Simulation summary

At the MPB, on r2SCAN with the gap of HSE06 level, HfGeO4 [I41/a] shows a least pitch of two waveguides at 450 nm of 800 nm.
According to DFT-HSE06, PrZnSbO [P4/nmm] has a formation energy of -1.77 eV/atom.
At the r2SCAN, for the best-conducting or the mean polarisation level, TaNbW [Fmm2] (remark: above a zero of ε1 at 2.45 eV that is too damped to count) shows an energy of the lowest plasmon for the best-conducting or the mean polarisation of 23.34 eV.
According to DFT-HSE06, CuHgS2 [I-42d] has a largest atomic moment of 0.21 μB and a magnetisation of 0.08 T.
According to DFT-r2SCAN, Sc3TiPd4 [P4/mmm] has a bulk modulus of 125 GPa.
At the DFT-r2SCAN level, the (011) surface of CdAl4As4S [Imm2] shows a surface energy of 1.01 J/m2.
At the DFT-r2SCAN level, the (211) surface of half-Heusler MgPdSb [F-43m] shows a surface energy of 1.00 J/m2.
At the DFT-r2SCAN level, Sc4C2S [R-3m] shows a bulk modulus of 98 GPa.
According to HSE06 with independent particles, at long wavelengths, FeOF [P42/m] has a long-wave birefringence by independent particles on HSE06's bands of 0.088 and a long-wave refractive index by independent particles on HSE06's bands of 1.94.
At the HSEsol, of the electrons alone, at long wavelengths level, Li2SnTeO6 [Pnn2] shows a birefringence of 0.116 and a refractive index of 1.837.
According to DFT-r2SCAN, Mn3TeO6 [R-3] has a volume of 12.0 Å³/atom. In experiments on it, the volume is 12.11 Å³/atom (293 K, diffraction).
According to Boltzmann equation in the hybrid HSE06, Ba2MnO3 [C2/c] (temperature: 300) (remark: without scattering by spins) has a mean lattice thermal conductivity at 300 K by the Boltzmann equation in HSE06 of 1.69 W/(m K), a lattice thermal conductivity in its worst direction at 300 K by the Boltzmann equation in HSE06 of 1.54 W/(m K) and a ratio of the best direction's lattice thermal conductivity to the worst's at 300 K by the Boltzmann equation in HSE06 of 1.23.